Simulation summary

HSEsol predicts that hambergite (Be2(BO3)(OH)) has a ΔEf of -2.53 eV per atom.
r2SCAN+rVV10 gives ruthenium sesquisilicide (No. 60) an a-axis length of 11.060 Å, a lattice constant b of 8.935 Å and a cell length c of 5.526 Å. Experimentally, it has a = 10.991, b = 8.905, c = 5.495 Å (diffraction, on the paper's own axes).
rev-vdW-DF2 gives C15 NbCo2 a Nb spin moment of 0.00 μ_B and a Co spin moment of 0.00 μ_B.
r2SCAN+D4 predicts that zirconium trisulfide (No. 11) (remark: the highest of several in any direction) has a zone-center LO phonon frequency of 541 1/cm.
optB86b-vdW predicts that beta-triniobium octabromide has a ΔEf of -0.97 eV per atom.
hybrid DFT (HSE06) gives PbCuAsS3 (Pmn21) a computed bandgap energy of 1.79 eV. When PbCuAsS3 (Pmn21) is measured, the band gap is 1.33 eV (295 K).
LAK gives NaCl-type lanthanum monosulfide an a-axis length of 5.968 Å. In experiments on it, a = 5.857 Å (rocksalt, powder XRD).
DFT (r2SCAN) gives Cs2Ag2TiS4 (No. 132) a cell volume per atom of 28.3 A^3/atom. In the lab, Cs2Ag2TiS4 (P42/mcm) shows a volume of 27.35 Å³/atom (153 K, diffraction).
PET-OMATPES (a learned potential that was trained on r2SCAN), at its own relaxed structure and not DFT's gives trichromium silicide (No. 223) a ΔEf of -0.34 eV per atom. When it is measured, the formation enthalpy is -138 kJ/mol, or -0.357 eV/atom (298 K).
MACE-MPA-0 (a learned potential that was trained on PBE), at its own relaxed structure and not DFT's predicts that alpha-strontium metasilicate has a cell volume per atom of 15.5 A^3/atom. As measured, SrSiO3 (C2/c) has a volume of 14.87 Å³/atom (293 K, diffraction).
DFT (PBE) gives CsYZnSe3 (Cmcm) a cell volume per atom of 31.3 A^3/atom. Experiment gives CsYZnSe3 (Cmcm) a volume of 29.82 Å³/atom (153 K, diffraction).
revPBE+D3 gives K2Mg(CO3)2 (R-3m) a computed direct gap Eg^dir of 4.20 eV.
r2SCAN0 predicts that cubic GaMo4S8 has a ΔEf of -0.98 eV per atom.
DFT (r2SCAN) gives Rh2TiSn (No. 139) a cell volume per atom of 15.6 A^3/atom.
RPBE predicts that RhGe (Pnma) has a cell volume per atom of 15.8 A^3/atom. In the lab, it shows a volume of 15.01 Å³/atom (diffraction).
rVV10 gives paramelaconite (Cu4O3) an a-axis length of 5.933 Å and a cell length c of 9.942 Å. Measurements on Cu4O3 (I41/amd) find a = 5.84, c = 9.93 Å (paramelaconite, tetragonal).
RPBE gives chalcopyrite silver thiogallate a c33 of 65.1 GPa, a c44 of 26.8 GPa and a c66 of 29.4 GPa. In the lab, AgGaS2 (I-42d) shows a C33 of 75.8 GPa (chalcopyrite, Brillouin scattering), a C44 of 24.1 GPa (tetragonal, single crystal, 298 K) and a C66 of 30.8 GPa (chalcopyrite, Brillouin scattering).
G0W0 from r2SCAN, plus r2SCAN's shift by spin-orbit coupling predicts that hexagonal perovskite Ba5Ta4O15 (single point on the r2SCAN geometry) has a computed bandgap energy of 4.98 eV. Experimentally, it has a band gap of 3.98 eV (powder, UV-vis diffuse reflectance).
DFT (PBE) gives Re2O7 (P212121) (remark: it relaxed far from the starting structure) a computed bandgap energy of 2.85 eV.
G0W0 from r2SCAN predicts that marcasite-type osmium diantimonide (single point on the r2SCAN geometry) has a computed direct gap Eg^dir of 1.09 eV.
HSE06+D3 gives YbFe2O4 (R-3m) (remark: D3 may have made this false) a computed direct gap Eg^dir of 1.63 eV. Measurements on YbFe2O4 (rhombohedral layered RFe2O4, R-3m) find a smallest direct gap of 1.4 eV (film, 300 K, optical absorption).
MS2 gives cubic Laves phase LuFe2 a Lu spin moment of 0.26 μ_B and a Fe spin moment of 1.86 μ_B. Experiment gives it an ordered moment of 1.67 μB (for Fe, polarized neutron scattering).
vdW-DF2 gives CsCl-type HfRh a ΔEf of -0.85 eV per atom. Measurements on it find a formation enthalpy of -191.6 kJ/mol (experimental value quoted from Topor and Kleppa).
r2SCANh predicts that WCl4 (C2/m) has an a-axis length of 12.227 Å, a lattice constant b of 6.449 Å, a cell length c of 8.302 Å and a unit cell parameter beta of 130.70 °. In experiments on it, a = 11.782, b = 6.475, c = 8.062 Å (single crystal, single-crystal X-ray diffraction, on the paper's own axes).
hybrid DFT (HSE06) gives wurtzite BeO (P63mc) a computed bandgap energy of 9.64 eV. Experimentally, it has a band gap of 10.59 eV (ground-state structure, not zinc-blende; at Γ).
BEEF-vdW gives bixbyite lanthana a ΔEf of -3.48 eV per atom. Experimentally, La2O3 (A-type, P-3m1) has a formation enthalpy of -1793.7 kJ/mol, or -3.7181 eV/atom (298 K).
DFT (LDA) gives hexavanadium tridecaoxide (No. 12) a V spin moment of 0.18 μ_B and an O spin moment of 0.01 μ_B.
optB88-vdW predicts that CeRu2Si2 (No. 139) has a bulk modulus B of 144 GPa.
AM05 gives B2 GdRh a longitudinal wave velocity vl of 3.72 km s⁻¹, a shear wave velocity of 1.58 km s⁻¹ and a T_Debye of 196 K. Measurements on it find a Debye temperature of 198 K (CsCl type, polycrystal, calorimetric, heat pulse calorimetry).
PBE+D3 predicts that B2 TiCo has a magnetic moment of 0.42 μ_B/atom.
RPBE predicts that LuCo3B2 (No. 191) has a magnetic moment of 0.00 μ_B/atom.
HISS gives thallium tetrathiophosphate (No. 62) (at the r2SCAN+rVV10 geometry) a computed bandgap energy of 2.85 eV. In experiments on it, the band gap is 2.0 eV (from S K emission and absorption edges, error 0.2 eV, X-ray emission and absorption).